First-principles data

formula & symmetry & system & functional & computed energy band gap [eV] & expt. \\
\hline
NaBiS2 & I4_1/amd & - & r2SCAN & 1.0 & NaBiS2 (alloy, Fm-3m): band gap = 1.4 eV (nanostructure, optical absorption) \\
SnSi6Ge7 & R3 & -1.6% biaxial strain in the (0001) plane & PBE0@PBE & 1.6 & - \\